Computed values

tetragonal ordered Hf$_{0.2}$Zr$_{0.8}$O$_{2}$ (I4/mmm, #139), -2.25% biaxial strain in the (001) plane
functional: SCAN
calculated direct gap E$_{g}$,dir: 4.086 eV

CaF2 (Fm-3m)
functional: BLYP
calculated VBM–CBM gap: 7.0 eV
expt.: band gap = 12.11 eV (fluorite, 298 K)

monoclinic InGaO3 (C2/m), +1.5% biaxial strain in the (010) plane
functional: PBEsol
lattice constant a: 13.20 Å
lattice parameter b: 3.201 Å
unit-cell parameter c: 6.110 Å
density: 6.113 g/cm3
average nearest-neighbor distance: 1.913 Å
shortest Ga–neighbor distance in the first coordination shell: 1.842 Å

orthorhombic B$_{4}$Fe$_{7}$Mn (Cmm2, #35), +1.2% biaxial strain in the (001) plane
functional: PBEsol
atomic volume: 9 Å3/atom

monoclinic NbO$_{5}$V (Cm, #8), +6.75% shear strain between [010] and [100]
functional: PET-OMat-S+D3(BJ) (machine-learned potential)
strain energy: 4.201 meV/atom
shear stress: 1.494 GPa

zinc-blende GaAs (F-43m), -0.75% biaxial strain in the (110) plane
functional: PBE
density: 5.117 g/cm3
average nearest-neighbor distance: 2.475 Å
shortest As–neighbor distance in the first coordination shell: 2.475 Å
d$_{max}$ from As to its first coordination shell: 2.484 Å
ε$_{zz}$ (z normal to the (110) plane): 0.394 %
expt.: unstrained GaAs (zincblende, F-43m): density = 5.316 g/cm³ (300 K)

tetragonal AlBa$_{2}$NbO$_{6}$ (P4/mmm, #123), on the lattice of Pb2AlNbO6
functional: MACE-MPA-0 (machine-learned potential)
modulus of rigidity (Hill average): 106.1 GPa
E$_{Hill}$: 266.0 GPa
C$_{11}$: 332.1 GPa
C$_{12}$: 119.3 GPa
C$_{13}$: 117.9 GPa
C$_{33}$: 257.8 GPa

monoclinic AsB$_{3}$PSb (Cm, #8)
functional: PET-OMat-S (machine-learned potential)
E$_{form}$: 0.0 eV/atom

cubic BAs (F-43m), -0.8% biaxial strain in the (001) plane
functional: HSE06@PBE
calculated direct gap E$_{g}$,dir: 4.012 eV
expt.: unstrained BAs (zinc blende, F-43m): smallest direct gap = 4.12 eV (300 K, spectroscopic ellipsometry)

rhombohedral B$_{2}$MgO$_{6}$Zr (R$\bar{3}$, #148), -1.5% biaxial strain in the (0001) plane
functional: PBEsol
lattice constant a: 4.685 Å
unit-cell parameter c: 15.31 Å
density: 3.992 g/cm3
average nearest-neighbor distance: 1.522 Å
shortest Zr–neighbor distance in the first coordination shell: 2.097 Å
d$_{max}$ from Zr to its first coordination shell: 2.097 Å

rhombohedral InO$_{3}$Y (R32, #155)
functional: PBE
K$_{0}$: 143 GPa

NbW3S7Se (P3m1)
functional: GFN1-xTB (tight binding)
atomic volume: 17 Å3/atom

t-HfO$_{2}$, +4.5% biaxial strain in the (001) plane, other dimensions held
functional: HSE06@PBE
calculated direct gap E$_{g}$,dir: 5.891 eV
expt.: unstrained HfO2 (monoclinic, P21/c): smallest direct gap = 5.61 eV (powder, 300 K, diffuse reflectance)

SSn, two-dimensional (2D) nanosheet, on the lattice of SnSe
functional: HSE06@PBE
ionization energy: 5.1 eV

monoclinic LaO$_{4}$Ta, +1.5% uniaxial strain along [100]
functional: PBEsol
atomic volume: 14 Å3/atom
expt.: unstrained LaO4Ta (P21/c): volume = 13.59 Å³/atom (diffraction)

hexagonal ScTe (P6$_{3}$/mmc, #194), -1.5% uniaxial strain along [11-20]
functional: r2SCAN
atomic volume: 25 Å3/atom
expt.: unstrained ScTe (P63/mmc): volume = 24.71 Å³/atom (293 K, diffraction)

rhombohedral La$_{2}$O$_{6}$PbSn (R$\bar{3}$, #148), +2% biaxial strain in the (0001) plane, other dimensions held
functional: PBE
calculated direct gap E$_{g}$,dir: 2.849 eV

orthorhombic ordered W$_{0.375}$Mo$_{0.625}$ (Cmm2, #35)
functional: EAM (force field)
atomic volume: 16 Å3/atom

orthorhombic Co$_{2}$CuGe$_{2}$ (Pmma, #51)
functional: MACE-MPA-0 (machine-learned potential)
atomic volume: 13 Å3/atom

trigonal ordered Cd$_{0.5}$Zn$_{0.5}$S (P3m1, #156), +1.5% biaxial strain in the (0001) plane
functional: PBE
remark: without LO-TO splitting
ω$_{max}$(Γ): 315 cm-1

triclinic AsO$_{5}$V (P$\bar{1}$, #2), +1% biaxial strain in the (001) plane
functional: vdW-DF2
strain energy: 1.147 meV/atom
average in-plane normal stress (+ tensile, − compressive): 1.152 GPa

tetragonal Al$_{2}$CuRh (P4/mmm, #123)
functional: PET-OMAD-S (machine-learned potential)
E$_{form}$: -0.7 eV/atom

InGaSb2 (P3m1), +2% biaxial strain in the (0001) plane, other dimensions held
functional: PBEsol
lowest zone-centre optic mode frequency (negative when imaginary): 33.65 cm-1

orthorhombic Ag$_{2}$AuIn$_{3}$ (Amm2, #38), +2% uniaxial strain along [100], other dimensions held
functional: LDA
DOS near E$_{F}$ (about ±0.2 eV): 0.296 states/eV per atom
strain energy: 3.704 meV/atom
applied uniaxial stress (σ > 0 for tension): 3.036 GPa

cubic C$_{3}$Hf$_{4}$N (Pm$\bar{3}$m, #221), +1.6% biaxial strain in the (001) plane
functional: PBE
atomic volume: 13 Å3/atom

gamma-GaSe, +2.4% biaxial strain in the (0001) plane
functional: PET-OMAD-S+D3(BJ) (machine-learned potential)
lowest zone-centre optic mode frequency (negative when imaginary): 55.58 cm-1

trigonal C$_{2}$Ge$_{2}$PbSi$_{3}$ (P3m1, #156), at 6 GPa
functional: rev-vdW-DF2
volume change: -6.281 %

rhombohedral Ba$_{3}$BiNaO$_{6}$ (R$\bar{3}$c, #167), +2% uniaxial strain along [1-100], other dimensions held
functional: MACE-MPA-0 (machine-learned potential)
strain energy: 2.513 meV/atom
applied uniaxial stress (σ > 0 for tension): 2.196 GPa

trigonal Ba$_{3}$Nb$_{2}$O$_{9}$Sr (P$\bar{3}$m1, #164), +2% uniaxial strain along [0001]
functional: PBEsol
average Poisson strain: -0.454 %

tetragonal Cr$_{3}$N$_{4}$Ta$_{3}$W$_{2}$ (P4mm, #99)
functional: r2SCAN
atomic volume: 11 Å3/atom

tetragonal AlO$_{4}$Ta (P$\bar{4}$m2, #115), at 16 GPa
functional: r2SCAN
remark: doubtful
effective mass of electrons: 0.88 mₑ

CaI$_{8}$Pb$_{3}$, two-dimensional (2D) nanosheet
functional: r²SCAN+rVV10
remark: without LO-TO splitting
ω$_{max}$(Γ): 180 cm-1